First-principles data

formula, space group, case, functional, remark, result, experimental value
Ge5Si5C2, P1, -, rev-vdW-DF2, -, density of states within about 0.4 eV of the Fermi level 0.147 states/eV per atom, -
orthorhombic WMo2Ge6 (001) surface, Fmmm, 14.0 Å slab, DFT-r2SCAN, -, surface energy 1.82 J/m², -
monoclinic Sr2Li3AgAl2Se8, P2, -, SevenNet-0 (machine-learned potential), doubtful, volume 25.2 Å³ per atom, -
hexagonal La2CuZnSi2, P-6m2, -, SevenNet-l3i5 (machine-learned potential), without LO-TO splitting, highest zone-center phonon 252 cm⁻¹, -
Na5BrI4, I4/mmm, "Te substituting for I (site 2 of 2), 1 in 12", DFT-r2SCAN, -, net spin moment of the cell 1 μB; largest spin moment on one atom 0.625 μB, -
trigonal HfZrNbS6, P312, "freestanding sheet, 1 layer thick", optB86b-vdW, -, work function 5.54 eV, -
orthorhombic TaVMn, Imma, "neutral vacancy on the Mn sublattice (v_{Mn}), 36-atom host supercell, chemical potentials taken from the elemental phases", DFT-PBEsol, -, formation energy 3.02 eV, -
orthorhombic NbTa6W2, Immm, -, SCAN+rVV10, -, density of states within about 0.4 eV of the Fermi level 1.055 states/eV per atom, -
tetragonal PtPdAgGa, P4mm, "neutral Pt antisite on the Pd site (Pt_{Pd}), 32-atom host supercell, chemical potentials taken from the elemental phases", r2SCAN+SOC, doubtful: it includes the strain energy of another functional's geometry, formation energy 0.11 eV, -
Cu2CdSnTe4, I-42m, -, B3LYP, -, calculated gap between filled and empty levels 0.832 eV, -
orthorhombic BiSbSe3, Pmn21, -, r2SCAN+D3(BJ), -, volume 28.2 Å³ per atom, -
monoclinic CuAlSeTe, Cc, -, DFT-PBEsol, -, bulk modulus 65 GPa, -
tetragonal Nb3Au2, I4/mmm, "substitutional Ga on the Au site (Ga_{Au}), 1 in every 10 substituted", optB88-vdW, doubtful: it includes the strain energy of another functional's geometry, substitution energy 0.08 eV, -
rhombohedral Mg5Ni3O8, R-3m, "neutral vacancy on the O sublattice (V_{O}) (next to 3 Mg and 3 Ni), supercell of 32 atoms", DFT-HSE06, "doubtful: the moment doesn't fit the electron count, so bands are partly filled on this k-mesh", calculated widest gap near the Fermi level 1.647 eV; calculated gap between filled and empty levels 0.000 eV; net spin moment of the cell 10.5 μB; largest spin moment on one atom 1.696 μB, -
trigonal BiB2O4F, P32, "substitutional Ge on the B site (Ge_{B}) (next to 1 F and 3 O), 1 in every 6 substituted", DFT-HSE06, -, calculated widest gap near the Fermi level 1.705 eV; calculated gap between filled and empty levels 1.459 eV; net spin moment of the cell 1 μB; largest spin moment on one atom 0.148 μB, "undoped BiB2O4F (P32): band gap = 4.43 eV (powder, 295 K, UV-Vis diffuse reflectance)"
CsCl-type ruthenium monosilicide, Pm-3m, "substitutional Pb on the Ru site (Pb_{Ru}), dopant: Pb, 25%", DFT-PBEsol, -, density of states within about 0.4 eV of the Fermi level 0.420 states/eV per atom, -
tetragonal Y2Sc3, I4/mmm, -, DFT-PBEsol, -, density of states within about 0.2 eV of the Fermi level 1.775 states/eV per atom; shear modulus (Hill average) 22.99 GPa; Young's modulus (Hill average) 59.52 GPa; elastic constant C11 85.52 GPa; elastic constant C12 17.98 GPa; elastic constant C13 40.98 GPa, -
In4AlGa3S6Se2, -, freestanding sheet, TPSS, -, hole mass (harmonic mean over directions) 3.563 m_e, -
orthorhombic calcium iridate, Cmcm, -, DFT-r2SCAN, doubtful: two programs disagree under PBEsol, reflectance at 589 nm 19.30 %; extinction coefficient at 193 nm 1.428, -
minium (red lead), -, "substitutional Cu on the Pb site (Cu_{Pb}) (3-fold site), 1 in every 12 substituted", r2SCAN+rVV10, -, net spin moment of the cell 1 μB; largest spin moment on one atom 0.641 μB, -
rhombohedral Ba2La2CoTe2O12, R-3, -, PBEsol+SOC, -, magnetic moment 0.16 μB per atom, "saturation moment per atom = 0.1105 μB (powder, in a saturating field, 1.3 K, pulsed-field magnetisation)"
hexagonal Ti6PtTe2, P-62m, "neutral vacancy on the Te sublattice (V_{Te}), supercell of 27 atoms", optB88-vdW, -, density of states within about 0.4 eV of the Fermi level 1.095 states/eV per atom, -
tetragonal MgIr2O6, P42/mnm, "neutral vacancy on the Mg sublattice (V_{Mg}), supercell of 36 atoms", DFT-PBEsol, -, density of states within about 0.4 eV of the Fermi level 0.513 states/eV per atom, -
triclinic HfTiTe3Se, P1, -, rev-vdW-DF2, -, volume 27.3 Å³ per atom, -
Ca3Cu2Zn2Sb4, P-3m1, "neutral Zn-on-Sb antisite (4-fold site), 44-atom cell, from the pure elements", DFT-HSE06, doubtful: it includes the strain energy of another functional's geometry, formation energy 2.33 eV, -
tetragonal Ti2RuSi2, P4/mbm, -, vdW-DF-cx, -, density of states within about 0.4 eV of the Fermi level 0.675 states/eV per atom, -
La6SbBi3As2, C2, -, PET-OMAD-S (machine-learned potential), -, shear modulus (Hill average) 15.76 GPa; Young's modulus (Hill average) 42.90 GPa; highest zone-centre vibration of the computed cell 137.2 cm⁻¹; energy of mixing from La6SbBi5 and La6SbAs5 in the C2/m structure 2.606 meV/atom; Poisson's ratio (Hill average) 0.361; longitudinal speed of sound in a polycrystal 3.171 km/s, -
tetragonal Ti3Cu4, I4/mmm, "substitutional Sc on the Ti site (Sc_{Ti}) (10-fold site), 1 in every 15 substituted", DFT-HSE06, doubtful: it includes the strain energy of another functional's geometry, substitution energy -0.26 eV, -
tetragonal Ti2Al, I4/mmm, "neutral H in an interstitial position (H_{i}), titanium-rich, 27 atoms/cell", DFT-PBEsol, -, formation energy -0.77 eV, -
rhombohedral CaLaAsSe (11-20) surface, R3m, 8.6 Å slab, DFT-r2SCAN, -, electron affinity 2.78 eV, -
tetragonal Nb2RhCo2 (100) surface, P4/mbm, 10.1 Å slab, DFT-r2SCAN, -, calculated band gap 0.00 eV, -
hexagonal Sr2PdGa3 (11-20) surface, P-6m2, 4.3 Å slab, DFT-PBEsol, -, surface energy 0.89 J/m², -